Bi₂Pd (space group I4/mmm), -2.4% uniaxial strain along [110] by optB88-vdW → density of states within about 0.2 eV of the Fermi level 0.425 states/eV per atom, mean Fermi velocity 8.408 10⁵ m/s, energy relative to the unstrained cell 2.380 meV/atom, uniaxial stress, positive in tension -1.143 GPa
AlGaO₃ (space group Cm), +1% biaxial strain in the (001) plane by HSE06@PBE → calculated smallest direct gap 4.708 eV; vs measured: AlGaO3 (alloy, R-3c): band gap = 6.45 eV (film, XPS energy-loss onset)
AgCrS₂ (space group R3m), -2% biaxial strain in the (0001) plane by HSEsol → largest spin moment on one atom 2.745 μB; vs measured: unstrained AgCrS2 (R3m): ordered moment = 2.66 μB (for Cr, 1.5 K, neutron powder diffraction)
AuCu3-type In₃Sc by DFT-PBE → density 6.917 g/cm³, mean distance to the nearest neighbour 3.209 Å, lattice constant a 4.538 Å, mean distance from the In site to its 12 nearest neighbours 3.209 Å; vs measured: a = 4.46 Å (diffraction)
CdGa₂GeN₄ (space group I4̄), +0.75% biaxial strain in the (001) plane by WC → mean electron mass 0.12 m_e
BiGa (space group F4̄3m), on the lattice of GaSb by SevenNet-0 (machine-learned potential) → shear modulus (Hill average) 10.46 GPa, Young's modulus (Hill average) 29.64 GPa, elastic constant C11 69.59 GPa, elastic constant C12 53.81 GPa, elastic constant C44 12.64 GPa, Poisson's ratio (Hill average) 0.416
SSeZn₂ (space group P3m1), +2% uniaxial strain along [11-20] by DFT-PBE → lattice constant a 3.945 Å, lattice constant c 6.461 Å, density 4.548 g/cm³, mean distance to the nearest neighbour 2.392 Å, shortest distance from Zn to its first shell of neighbours 2.362 Å, longest distance from Zn to its first shell of neighbours 2.490 Å
Cd₂SeTe (space group P3m1) by DFT-PBEsol → volume 30.8 Å³/atom